Simulation summary

Sr(SH)Br (P6$_3$mc) / r²SCAN+rVV10 / enthalpy of formation: -1.54 eV/atom
CuMn$_2$(PO$_4$)$_3$ (P$\bar{1}$) / r²SCAN / enthalpy of formation: -2.06 eV/atom
Cs$_3$MnBr$_5$ (I4/mcm) / r²SCAN / enthalpy of formation: -1.81 eV/atom
Ti$_3$Mo$_3$B$_4$ (Amm2) / r²SCAN / enthalpy of formation: -0.72 eV/atom
Sr$_5$Al$_5$Si (P$\bar{6}$m2) / r²SCAN / enthalpy of formation: -0.31 eV/atom
Ba$_2$GeS$_4$ (Pnma) / r²SCAN / enthalpy of formation: -1.70 eV/atom
NaSbI$_4$ (P2/c) / r²SCAN+rVV10 / enthalpy of formation: -0.73 eV/atom
zircon-type ScAsO4 (I41/amd) / HSE / enthalpy of formation: -2.36 eV/atom
Ca$_{11}$(CN$_2$)$_2$N$_6$ (P4$_2$/mnm) / r²SCAN / enthalpy of formation: -0.99 eV/atom
Ta$_5$W$_4$ (I4/mmm) / r²SCAN / enthalpy of formation: -0.09 eV/atom
MgZr$_8$ (C2/m) / r²SCAN / enthalpy of formation: 0.03 eV/atom
beryllium diboride (Cmcm) / r²SCAN / enthalpy of formation: -0.11 eV/atom; vs experiment: BeB2 (phase not stated): formation enthalpy = -15.5 kcal/mol (298 K)
YZrN$_2$ (R$\bar{3}$m) / r²SCAN+rVV10 / enthalpy of formation: -2.06 eV/atom
FeGa (P4/mmm) / r²SCAN / enthalpy of formation: -0.03 eV/atom
La7Ir5 (C2/m) / r²SCAN / enthalpy of formation: -0.74 eV/atom
Sc$_4$Sb$_3$Se (Cmmm) / r²SCAN+rVV10 / enthalpy of formation: -1.31 eV/atom
Li$_3$YIn$_4$ (Fmm2) / r²SCAN / enthalpy of formation: -0.42 eV/atom
InAl$_2$P$_3$ (Imm2) / r²SCAN / enthalpy of formation: -0.62 eV/atom
tetragonal Ba$_2$YCu$_3$O$_6$ / r²SCAN+U / enthalpy of formation: -2.19 eV/atom
calcium metasilicate (R$\bar{3}$m) / HSE / enthalpy of formation: -2.88 eV/atom; vs experiment: CaSiO3 (β, P-1): formation enthalpy = -1636.8 kJ/mol (298 K)
Rb$_2$PaF$_7$ (C2/c) / r²SCAN / enthalpy of formation: -3.77 eV/atom
Ti2Cu3 (I4/mmm) / r²SCAN / enthalpy of formation: -0.10 eV/atom; vs experiment: formation enthalpy = -46.8 kJ/mol (calorimetry)
Mn$_3$Co$_8$Si$_5$ (Pm$\bar{3}$m) / r²SCAN / enthalpy of formation: -0.48 eV/atom
NaCu2PSe4 (I-42m) / r²SCAN / enthalpy of formation: -0.42 eV/atom